EuMg2Sb2 (P-3m1) | HSEsol | atomic volume 29.0 A^3/atom; vs experiment: volume 29.49 Å³/atom (diffraction)